Computed values

K2NiF4-type barium orthoplumbate (001) surface, t_film = 6.7 Å by HSE06@PBE -> computed band gap E_g 2.4 eV; vs measured: bulk Ba2PbO4 (I4/mmm): band gap = 1.45 eV (powder, diffuse reflectance)
SiGe in Pmm2, no. 25 by HSE06@PBE -> computed band gap E_g 1.1 eV; vs measured: Si0.5Ge0.5 (alloy, amorphous): optical gap = 1.43 eV (film, hydrogenated a-Si,Ge:H, about 50 at.% Ge, magnetron sputtered, Tauc plot)
TaSnS4, sheet by WC -> computed band gap E_g 0.0 eV
zinc-blende cadmium monoxide by hybrid DFT (HSE06) -> computed band gap E_g 1.0 eV; vs measured: CdO (rocksalt, Fm-3m): band gap = 0.84 eV (300 K, indirect)